Calculated properties

CaO₇V₃ in No. 62
functional: r2SCAN
largest atomic moment: 0.69 μB
magnetisation: 0.00 T
lead of parallel spins over the best other order: -3 meV per magnetic atom

B₂MnMo₂ in No. 127
functional: r2SCAN
largest atomic moment: 2.75 μB
magnetisation: 0.00 T
size of the spin polarisation at Fermi level: 0.00 %
lead of parallel spins over the best other order: -20 meV per magnetic atom

Al₂O₁₅Ti₇ in No. 12
functional: r2SCAN
remark: the magnetic order is undecided
largest atomic moment: 0.40 μB
magnetisation: 0.15 T
size of the spin polarisation at Fermi level: 89 %
lead of parallel spins over the best other order: 2 meV per magnetic atom

tetragonal Heusler FeRh₂Sn
functional: OFR2
largest atomic moment: 3.20 μB
magnetisation: 0.79 T
size of the spin polarisation at Fermi level: 21 %
lead of parallel spins over the best other order: 92 meV per magnetic atom
expt.: saturation moment per atom 0.925 μB (tetragonally distorted Heusler, 4.2 K)

CrLiS₂ in No. 164
functional: r2SCAN
largest atomic moment: 2.72 μB
magnetisation: 0.00 T
lead of parallel spins over the best other order: -12 meV per magnetic atom
expt.: ordered moment 2.26 μB (for Cr, powder neutron diffraction)

CuMo₂O₈Zn in No. 1
functional: r2SCAN+U
remark: the magnetic order is undecided
largest atomic moment: 0.77 μB
magnetisation: 0.07 T
lead of parallel spins over the best other order: 0.0 meV per magnetic atom

ZnMnS2 in P3m1
functional: r2SCAN
largest atomic moment: 4.11 μB
magnetisation: 0.00 T
lead of parallel spins over the best other order: -130 meV per magnetic atom

Sr16V12O39 in P1
functional: r2SCAN+U
remark: the magnetic order is undecided
largest atomic moment: 1.31 μB
magnetisation: 0.03 T
lead of parallel spins over the best other order: -8 meV per magnetic atom

O₆Pt₂Sr in No. 162
functional: r2SCAN
largest atomic moment: 0.32 μB
magnetisation: 0.00 T
size of the spin polarisation at Fermi level: 0.00 %
lead of parallel spins over the best other order: -4 meV per magnetic atom

Ni(NH3)2C2O4 in C2/m
functional: r2SCAN+rVV10
largest atomic moment: 1.65 μB
magnetisation: 0.00 T
lead of parallel spins over the best other order: -16 meV per magnetic atom

Cd₂MnTe₃ in No. 44
functional: r2SCAN+rVV10
largest atomic moment: 4.36 μB
magnetisation: 0.00 T
lead of parallel spins over the best other order: -28 meV per magnetic atom

Ni₂Sc₆Si in No. 189
functional: r2SCAN
remark: the magnetic order is undecided
largest atomic moment: 0.11 μB
magnetisation: 0.09 T
size of the spin polarisation at Fermi level: 7 %
lead of parallel spins over the best other order: 3 meV per magnetic atom

O₉Ru₂Sr₄ in No. 150
functional: r2SCAN
largest atomic moment: 1.42 μB
magnetisation: 0.00 T
lead of parallel spins over the best other order: -32 meV per magnetic atom

orthorhombic copper metagermanate in No. 51
functional: r2SCAN+U+rVV10
largest atomic moment: 0.73 μB
magnetisation: 0.00 T
lead of parallel spins over the best other order: -14 meV per magnetic atom

CuAu-I-type platinum manganese
functional: r2SCAN
largest atomic moment: 4.05 μB
magnetisation: 0.00 T
size of the spin polarisation at Fermi level: 0.00 %
lead of parallel spins over the best other order: -182 meV per magnetic atom
expt.: ordered moment 4.3 μB (for Mn, atomically ordered)

MnNiO₆Sc₂ in No. 146
functional: r2SCAN+U
largest atomic moment: 2.66 μB
magnetisation: 0.00 T
lead of parallel spins over the best other order: -3 meV per magnetic atom

FeTa2S6 in P-31m
functional: r2SCAN
remark: the magnetic order is undecided
largest atomic moment: 3.30 μB
magnetisation: 0.00 T
size of the spin polarisation at Fermi level: 0.00 %

Co₅GeMn₆ in No. 65
functional: r2SCAN
largest atomic moment: 3.23 μB
magnetisation: 2.13 T
size of the spin polarisation at Fermi level: 12 %
lead of parallel spins over the best other order: 75 meV per magnetic atom

Co₄MnTa in No. 216
functional: r2SCAN
largest atomic moment: 3.61 μB
magnetisation: 1.47 T
size of the spin polarisation at Fermi level: 38 %
lead of parallel spins over the best other order: 81 meV per magnetic atom

CoNb₂O₂₁P₆ in No. 14
functional: r2SCAN+U
remark: the magnetic order is undecided
largest atomic moment: 2.65 μB
magnetisation: 0.09 T
lead of parallel spins over the best other order: 0.0 meV per magnetic atom

tetragonal strontium nickel molybdate
functional: r2SCAN+U
largest atomic moment: 1.70 μB
magnetisation: 0.00 T
lead of parallel spins over the best other order: -17 meV per magnetic atom
expt.: ordered moment 1.92 μB (for Ni, 2 K, neutron powder diffraction)

Mn₂O₈V₃ in No. 12
functional: r2SCAN+U
largest atomic moment: 4.15 μB
magnetisation: 0.00 T
lead of parallel spins over the best other order: -3 meV per magnetic atom

ScCoAl in Cmcm
functional: r2SCAN
largest atomic moment: 1.42 μB
magnetisation: 0.00 T
size of the spin polarisation at Fermi level: 0.00 %
lead of parallel spins over the best other order: -28 meV per magnetic atom

Ti3Se4 in Cmm2
functional: r2SCAN
largest atomic moment: 1.02 μB
magnetisation: 0.00 T
size of the spin polarisation at Fermi level: 0.00 %
lead of parallel spins over the best other order: -46 meV per magnetic atom

CeCrN₂ in No. 62
functional: r2SCAN
largest atomic moment: 2.30 μB
magnetisation: 0.00 T
lead of parallel spins over the best other order: -240 meV per magnetic atom

Mo₄O₁₁ in No. 7
functional: r2SCAN+U
largest atomic moment: 1.27 μB
magnetisation: 0.03 T
lead of parallel spins over the best other order: -48 meV per magnetic atom

CdFeO₈S₂ in No. 12
functional: r2SCAN+U
largest atomic moment: 3.46 μB
magnetisation: 0.00 T
lead of parallel spins over the best other order: -1 meV per magnetic atom

NiPd₂ in No. 139
functional: r2SCAN
largest atomic moment: 1.08 μB
magnetisation: 0.46 T
size of the spin polarisation at Fermi level: 73 %
lead of parallel spins over the best other order: 27.1 meV per magnetic atom

AlGdGe₂Zn in No. 156
functional: PBEsol
remark: the magnetic order is undecided
largest atomic moment: 6.91 μB
magnetisation: 0.80 T
size of the spin polarisation at Fermi level: 44 %
lead of parallel spins over the best other order: 4 meV per magnetic atom

Mn₂Rh in No. 63
functional: r2SCAN
largest atomic moment: 3.78 μB
magnetisation: 0.00 T
size of the spin polarisation at Fermi level: 0.00 %
lead of parallel spins over the best other order: -288.3 meV per magnetic atom

CdF₆FeLi in No. 163
functional: HSE06
remark: the magnetic order is undecided
largest atomic moment: 4.12 μB
magnetisation: 0.00 T
lead of parallel spins over the best other order: -1 meV per magnetic atom

Sr4Fe3O10 in I4/mmm
functional: r2SCAN+U
remark: the magnetic order is undecided
largest atomic moment: 3.56 μB
magnetisation: 0.68 T
size of the spin polarisation at Fermi level: 100 %
lead of parallel spins over the best other order: 1 meV per magnetic atom